Calculations on zinc blende gallium nitride with GLLB-SC yield a computed minimum direct band gap of 3.221 eV. When GaN (F-43m) is measured, the band gap is 3.3 eV (zincblende, 0 K, direct).

Calculations on HZO(010) surface [No. 59] (3.6 Å film) with GGA-PBE yield an ionization energy of 6.21 eV.

With DFT-LDA, we obtain for a sheet of α-GeSe [Pnma] (3 layers) a computed minimum direct band gap of 0.908 eV. When GeSe (Pnma) is measured, the smallest direct gap is 1.52 eV (nanostructure, 4 layers, diffuse reflectance).

Calculations on a sheet of PtS2 [P-3m1] (4 layers) with HSE yield an ionization energy of 5.75 eV.

Calculations on the (100) surface of HfZr2Ti3N6 [C2/m] (14.0 Å film) with r²SCAN yield an electronic DOS in a window of about ±0.2 eV centered on the Fermi energy of 0.443 states/eV per atom.

Calculations on a neutral Pd vacancy in PdSe2 [Pa-3] (24-atom cell) with optB88-vdW yield an electronic DOS in a window of about ±0.4 eV centered on the Fermi energy of 0.554 states/eV per atom.

With DFT-LDA, we obtain for ZrSeTe [No. 156] a computed Eg of 0.00 eV.

Calculations on Mg₂ZnO₃(101̄0) surface [No. 164] (5.2 Å film) with HSE yield an E_vac − E_CBM of 3.89 eV.

Calculations on the (010) surface of In2GaAs2Sb [Imm2] (19.6 Å film) with GGA-PBE yield a computed minimum direct band gap of 0.221 eV.

Calculations on neutral S on the W site (SW) in WTiS₂Te₂ [No. 187] (24-atom cell) with GGA-PBE yield an electronic DOS in a window of about ±0.4 eV centered on the Fermi energy of 0.533 states/eV per atom, a spin polarization P close to the Fermi level of 16.56 %, a net spin magnetic moment per cell of 1.402 μB and a largest local spin magnetic moment μ_spin of 0.472 μB.

With r²SCAN, we obtain for InGaAs₂(112̄0) surface [No. 156] (8.3 Å film) a computed minimum direct band gap of 1.583 eV. Measurements on bulk Ga0.5In0.5As (alloy, F-43m) find a band gap of 0.75 eV.

Calculations on Ge substituting for Al (site 1 of 5) in Al5PAs4 [Cm] (1 in 15) with GGA-PBE (remark: doubtful) yield a net spin magnetic moment per cell of 0.197 μB and a largest local spin magnetic moment μ_spin of 0.028 μB.

With PBE+D3(BJ), we obtain for a nanosheet of ZrSSe [No. 156] (3 layers) (remark: doubtful) an E_vac − E_CBM of 5.23 eV.

Calculations on a neutral vacancy on the Al sublattice (VAl) in zinc blende aluminum nitride (54-atom cell) with r²SCAN yield a mean radial displacement of the defect's first coordination shell (positive outward) of 0.205 angstrom and a max. displacement of host atoms of 0.205 angstrom.

With MACE-MPA-0 (machine-learned potential), we obtain for Sn₃STe₂(101̄0) surface [No. 164] (15.0 Å film) a surface energy γ of 0.20 J/m^2.

Calculations on a substitutional Nb atom (NbFe) in bcc iron (1 in 32) with r²SCAN yield an electronic DOS in a window of about ±0.4 eV centered on the Fermi energy of 0.669 states/eV per atom, a spin polarization P close to the Fermi level of -39.67 %, a net spin magnetic moment per cell of 75.71 μB and a largest local spin magnetic moment μ_spin of 2.600 μB.

With r²SCAN, we obtain for a Mg substitutional on Mn (MgMn) in crednerite CuMnO₂ (1 in 9) (remark: not the ground state; doubtful: it includes the strain energy of another functional's geometry) a substitution energy E_sub of -1.66 eV.

Calculations on Y₃ScIn₂N₆ [No. 47] with HSE yield a computed maximum bandgap in the neighbourhood of the Fermi energy of 1.366 eV and a computed highest occupied to lowest unoccupied eigenvalue gap of 1.366 eV.

Calculations on PtAu [No. 123] with r²SCAN+D3(BJ) (remark: doubtful) yield an enthalpy of mixing ΔH_mix with respect to pure Fm3̄m platinum and Fm3̄m gold of 72.17 meV/atom.

With r²SCAN, we obtain for neutral Si on the Mg site (SiMg) (site 1 of 2) in Mg₄GeSiO₈ [No. 156] (28-atom cell) a computed maximum bandgap in the neighbourhood of the Fermi energy of 2.216 eV and a computed highest occupied to lowest unoccupied eigenvalue gap of 1.371 eV.

With r²SCAN, we obtain for YPtGe [No. 216] an electronic DOS in a window of about ±0.4 eV centered on the Fermi energy of 0.878 states/eV per atom.

With PBE0@PBE, we obtain for Cd₄Te₃Se [No. 215] a computed Eg of 1.98 eV.

Calculations on the (110) surface of ZrPtSi [F-43m] (4.3 Å film) with GGA-PBE (remark: doubtful: it includes the strain energy of another functional's geometry) yield a surface energy γ of 1.88 J/m^2.

With GGA-PBEsol, we obtain for a (11-20) film of MgLu (about 10 Å thick, with Y for the outermost Lu) an electronic DOS in a window of about ±0.2 eV centered on the Fermi energy of 1.468 states/eV per atom.